{"compound": "Mg₄Ni₃O₉Zn₂", "space_group": "No. 225", "system": "ion: O, by: vacancy, directions: 1", "method": "HSE06 (on a learned potential's structures, which DFT didn't relax again where its forces were small, with any size correction from that potential's own relaxations, and in HSE06's lattice)", "remark": "here with no correction for the supercell's size", "migration barrier for O by vacancies along the easiest path, by HSE06 [eV]": 2.63}
{"compound": "Al₂Ca₃Y₃(1 1 0)", "space_group": "No. 229", "method": "DFT-r2SCAN", "surface energy [J/m2]": 0.8}
{"compound": "Sr7Cu16ZnO24", "space_group": "Pmm2", "method": "r2SCAN+U", "volume [Å³/atom]": 13}
{"compound": "C₃In₂Zr₄", "space_group": "No. 164", "method": "r2SCAN+rVV10", "formation energy [eV/atom]": -0.8}
{"compound": "ordered In₀.₅Al₀.₅Sb₀.₅As₀.₅", "space_group": "No. 160", "method": "r2SCAN+rVV10", "formation energy [eV/atom]": -0.3}
{"compound": "Zn4Be2As3N9", "space_group": "Cmc21", "method": "DFT-HSE06", "volume [Å³/atom]": 10}
{"compound": "Li3Zr2Ir4Te12", "space_group": "P2/m", "method": "r2SCAN+D4", "density [g/cm³]": 7.83, "energy above competing phases [meV/atom]": 76, "states at Fermi level [per eV per atom]": 0.21}
{"compound": "Co₃CsO₈Pt", "space_group": "No. 194", "method": "DFT-r2SCAN", "density [g/cm³]": 5.08, "energy above competing phases [meV/atom]": 19, "cohesive energy [eV/atom]": 4.51, "states at Fermi level [per eV per atom]": 0.05}
{"compound": "CuAlTe₂ (copper aluminum ditelluride)", "space_group": "No. 26", "method": "DFT-HSE06", "calculated least direct gap [eV]": 1.75, "calculated band gap with spin-orbit coupling [eV]": 1.56, "measured": "CuAlTe2 (I-42d): band gap = 2.06 eV (approximate), band gap = 2.06 eV"}
{"compound": "LuZn8Co15S32", "space_group": "R3m", "method": "DFT-r2SCAN", "bulk modulus [GPa]": 109}
{"compound": "cubic zirconium vanadate", "space_group": "No. 205", "method": "DFT-HSE06", "calculated band gap [eV]": 4.1, "measured": "optical gap = 2.05 eV (ceramic, 298 K, UV-vis absorption)"}
{"compound": "Ge₂Hf₂SbTe", "space_group": "No. 129", "method": "r2SCAN+rVV10", "mean surface energy of the equilibrium shape [J/m²]": 0.58, "share of the equilibrium shape on its main form of face [%]": 70, "flatness of the equilibrium shape": 4.74, "elongation of the equilibrium shape": 1, "sphericity of the equilibrium shape": 0.63, "formation energy of a 5 nm particle [eV per atom]": -0.522}